First-principles data

Q: What does PET-OMat-S (machine-learned potential) give for AlAsPTl [I4_1md]?
A: The cell volume per atom is 21.3 Å^3/atom.

Q: What does HSE06+D3(BJ) give for ε-oxygen (O) (at 6 GPa)?
A: The calculated band gap is 1.46 eV.

Task: estimate the HSE06+D3(BJ) result for C26H18Se2 [P-1] (at 1 GPa).
Answer: calculated minimum vertical band gap 2.629 eV

Task: estimate the DFT-PBEsol result for Ba2ScBiO6 [Fm-3m] (remark: without LO-TO splitting).
Answer: maximum zone-center phonon frequency (no LO-TO splitting) 710 1/cm

Q: What does hybrid DFT (HSE06) give for FeHf4Zn3 [P4/mmm] (spins alternating (001) planes)?
A: The calculated band gap is 0.00 eV.

Q: What does DFT-PBEsol give for Al2Ga2N7Sc3 [I4mm] (remark: doubtful: the gap is so narrow that the bands may be inverted)?
A: The hole effective mass (harmonic mean over directions) is 0.327 m_e.

Q: What does DFT-PBEsol give for C4SiTa2Ti [P3m1] (P3m1 order with 10% unlike pairs)?
A: The cell volume per atom is 12.7 Å^3/atom.

Task: estimate the r2SCAN+rVV10 result for PtCo4Ni3 [P3m1].
Answer: E_f 0.04 eV per atom

Task: estimate the PET-OMat-S (machine-learned potential) result for Co2FeNi [P4/mmm] (remark: without LO-TO splitting).
Answer: maximum zone-center phonon frequency (no LO-TO splitting) 275 1/cm

Q: What does PET-OMAD-S (machine-learned potential) give for AlCu2Rh [Pmm2]?
A: The incompressibility is 159 GPa.

Task: estimate the r2SCAN-L result for LaNi2AsN [Cmcm] (+4.5% shear strain between [001] and [010]).
Answer: electronic density of states near the Fermi level (within about 0.2 eV) 0.714 states/eV per atom, E_strain 6.397 meV/atom and shear stress 3.086 GPa

Task: estimate the DFT-PBEsol result for Ga2LaYZn2 [P-3m1].
Answer: cell volume per atom 20.9 Å^3/atom

Task: estimate the hybrid DFT (HSE06) result for h-BN [P63/mmc] (+1.5% uniaxial strain along [1-100]).
Answer: calculated minimum vertical band gap 4.749 eV
When BN (hexagonal layered, P63/mmc) is measured, the smallest direct gap is 6.36 eV (film, 300 K, photocurrent excitation spectroscopy).

Task: estimate the WC result for gamma''-NbNi3.
Answer: electronic density of states near the Fermi level (within about 0.2 eV) 0.421 states/eV per atom and Fermi velocity averaged over the Fermi surface 4.008 10⁵ m/s

Q: What does DFT-PBEsol give for BeSe4Zn3 [P-43m] (+1.5% uniaxial strain along [001])?
A: The effective mass of electrons is 0.13 m_e.

Task: estimate the hybrid DFT (HSE06) result for AlGaTe3 [Pmm2].
Answer: effective mass of electrons 0.25 m_e